DFT results

Formula; Space group; Case; Method; Remark; Volume [Å³/atom]; expt.
Ru₅Ga; Cmmm; -; MACE-MPA-0 (machine-learned potential); -; 14.2; -
CaIr₂B₂; Fddd; -; r2SCAN+SOC; -; 14.6; volume 14.59 Å³/atom (diffraction)
MoP2; Cmc21; -1.5% uniaxial strain along [100]; r2SCAN-L; -; 14.8; -
CaSc₂ZrO₆; R-3; -; MACE-MPA-0 (machine-learned potential); -; 13.9; -
KAgSnCl₆; P312; -; HSE06 hybrid DFT; -; 31.0; -
LiTiRuAs; F-43m; -; r2SCAN meta-GGA; -; 13.5; -
scandium(III) sulfide; Pnma; -; r2SCAN+D3(BJ)-ATM; -; 18.3; -
Pd₂CdCu₃; P4/mmm; -; r2SCAN+SOC; -; 14.0; -
BaCuO2; Cmcm; -; HSE06 hybrid DFT; -; 16.5; -
rock salt strontium sulfide; -; -; optB88-vdW; -; 27.5; volume 27.27 Å³/atom (diffraction)
SrNiTeO6; P312; -; r2SCAN meta-GGA; -; 13.2; -
BaPdAsO6; P312; -; r2SCAN+rVV10; -; 14.2; -
Co₃Zn; P4/mmm; -; rev-vdW-DF2; -; 11.2; -
AsSe; R-3m; -; DFT-LDA; -; 20.6; AsSe (P21/c): volume 26.63 Å³/atom (diffraction)
ScPdCoGa; F-43m; -; GGA-PBEsol; not the ground state; 14.3; -
Be2ZnCd3Te6; P1; -; r2SCAN meta-GGA; -; 29.3; -